According to DFT (r2SCAN), tetragonal NbPdGa<sub>2</sub> [#123] has an enthalpy of formation of -0.45 eV/atom.
At the DFT (r2SCAN) level, tetragonal CaRuGe [#129] shows an enthalpy of formation of -0.60 eV/atom.
According to DFT (r2SCAN), LaNi4Sb12 [Im-3] has an enthalpy of formation of -0.24 eV/atom.
According to r2SCAN+rVV10, C12H14CuO7P2 [C2/c] has an enthalpy of formation of -0.59 eV/atom.
According to DFT (r2SCAN), HfZnGaAl [Pmmm] has an enthalpy of formation of -0.43 eV/atom.
According to DFT (r2SCAN), ScRhBi2 [P4/nmm] has an enthalpy of formation of -0.46 eV/atom.
According to DFT (r2SCAN), KNaNpO3 [P21/m] has an enthalpy of formation of -2.59 eV/atom.
According to DFT (r2SCAN), Cu2Te2Se [P-1] has an enthalpy of formation of -0.01 eV/atom.
According to DFT (r2SCAN), tetragonal La<sub>2</sub>Ni<sub>4</sub>ZnSn<sub>3</sub> [#115] has an enthalpy of formation of -0.51 eV/atom.
At the DFT (r2SCAN) level, monoclinic NbCoNi<sub>6</sub> [#12] shows an enthalpy of formation of -0.09 eV/atom.
At the DFT (r2SCAN) level, La2Rh2Sn3 [C2/m] shows an enthalpy of formation of -0.78 eV/atom.
At the r2SCAN+rVV10 level, trigonal Cs<sub>2</sub>CeScSe<sub>4</sub> [#164] shows an enthalpy of formation of -1.91 eV/atom.
According to DFT (r2SCAN), Co2FeGa [Fm-3m] has an enthalpy of formation of -0.25 eV/atom. Measurements on Co2FeGa (Fm-3m) find a formation enthalpy of -103 kJ/mol (give or take 0.027, at 298 K, by direct synthesis calorimetry).
According to DFT (r2SCAN), tetragonal Mg<sub>5</sub>IrAg<sub>4</sub> [#123] has an enthalpy of formation of -0.25 eV/atom.
At the DFT (r2SCAN) level, Y2CoGa4Ge2 [I4/mmm] shows an enthalpy of formation of -0.59 eV/atom.
According to DFT (r2SCAN), monoclinic Sr<sub>2</sub>NpZrO<sub>6</sub> [#12] has an enthalpy of formation of -3.49 eV/atom.
At the DFT (r2SCAN) level, tetragonal Y<sub>2</sub>Ni<sub>3</sub>AuSi<sub>4</sub> [#115] shows an enthalpy of formation of -0.81 eV/atom.
At the DFT (r2SCAN) level, tetragonal Sc<sub>2</sub>Ni<sub>2</sub>Cu [#127] shows an enthalpy of formation of -0.34 eV/atom.
According to DFT (r2SCAN), tetragonal Ca<sub>3</sub>Y<sub>5</sub> [#123] has an enthalpy of formation of 0.04 eV/atom.
At the r2SCAN+rVV10 level, orthorhombic ZrOF<sub>2</sub> [#29] shows an enthalpy of formation of -3.93 eV/atom.
According to r2SCAN+rVV10, Fr2RbPuCl6 [Fm-3m] has an enthalpy of formation of -2.38 eV/atom.
According to DFT (r2SCAN), orthorhombic Sc<sub>2</sub>Ni<sub>3</sub>Pt<sub>3</sub> [#47] has an enthalpy of formation of -0.80 eV/atom.
According to DFT (r2SCAN), monoclinic RbLaPdO<sub>3</sub> [#12] has an enthalpy of formation of -2.16 eV/atom.
According to DFT (r2SCAN), orthorhombic Sc<sub>3</sub>CuN [#63] has an enthalpy of formation of -0.93 eV/atom.